crystal  symmetry  system  method  cell volume per atom [Å³ per atom]  observed
SiGe  Fmmm, no. 69  -  MS2  23  -
LaAuO2  R-3m  +1.5% biaxial strain in the (0001) plane  LDA  19  -
BaMgSeS  Pmm2, no. 25  -  LDA  26  -
YAlN₂  P3m1, no. 156  uniaxial strain ε = -1.5% along [11̄00]  PET-OMat-S (machine-learned potential)  14  -
AgHg₂InTe₄  I4̄2m, no. 121  -  GGA-PBEsol  34  -
SrY₂O₄  Fd3̄m, no. 227  -  GAM  17  SrY2O4 (Pnma): volume 14.58 Å³/atom (diffraction)
Mg₇S₃Te₄  Imm2, no. 44  -  GGA-PBEsol  28  -
Mg3Zn2S5  C2/m  -  GGA-PBEsol  17  -
ZrO₂  C2/m, no. 12  -  PET-OMAD-S (machine-learned potential)  15  ZrO2 (P21/c): volume 11.74 Å³/atom (diffraction)
RhSbSe  P213  at 10 GPa  HSE12s  18  -
Cr3Si-type Mo₃Sn  -  -  r2SCAN+SOC  17  -
Sc₂ZnTiO₆  R3̄, no. 148  -  r²SCAN  11  -
Ni2In3  P-3m1  -0.8% uniaxial strain along [11-20]  r²SCAN  18  unstrained Ni2In3 (P-3m1): volume 17.65 Å³/atom (diffraction)
Ti₃Cu₄Ge₂  P6̄2m, no. 189  -  r²SCAN  14  -
Cs₄Na₂Li₂TeSe₃  Fmm2, no. 42  at a pressure of 6 GPa  GGA-PBEsol  26  -
K2YSbTe4  P2/m  -  r²SCAN  36  -
AlB₂N₃  Cm, no. 8  at a pressure of 12 GPa  r2SCAN+rVV10  8  -
Pt  -  -  GGA-PBEsol  15  volume 15.09 Å³/atom (diffraction)
Nb₂Mo₂V₃CrC₄  I4mm, no. 107  -  HSE  11  -
Mg₂Hg₃Se₃Te₂  R3m, no. 160  -  PET-OMAD-S+D3(BJ) (machine-learned potential)  29  -
Ge₂S₃  R3̄m, no. 166  -  r2SCAN+rVV10  19  -
Na₂CaSnCl₆  R3, no. 146  -  r²SCAN  27  -
Be3Mg2CdSe6  C2  -  GGA-PBEsol  21  -
Li3PS3  R3m  -  SevenNet-l3i5 (machine-learned potential)  18  -
MgIn₂HfO₆  R3, no. 146  uniaxial strain ε = -3% along [112̄0]  SevenNet-l3i5 (machine-learned potential)  12  -
B₄P₂BiSb  P4̄m2, no. 115  -  PET-OMAD-S (machine-learned potential)  15  -
YRh₂B₂C  I4/mmm, no. 139  -  r2SCAN-L  12  -
ZrSnPt3Se10  P3m1  at 6 GPa  vdW-DF3-opt1  20  -
MgZn₃O₄  Cmmm, no. 65  -  GGA-PBEsol  10  -
NaYBi₂O₆  R3, no. 146  -  SevenNet-0 (machine-learned potential)  15  -
LaAg3Al2  P6/mmm  -  GGA-PBEsol  20  volume 20.21 Å³/atom (diffraction)
Sn₂Si  Imma, no. 74  -  r²SCAN  29  -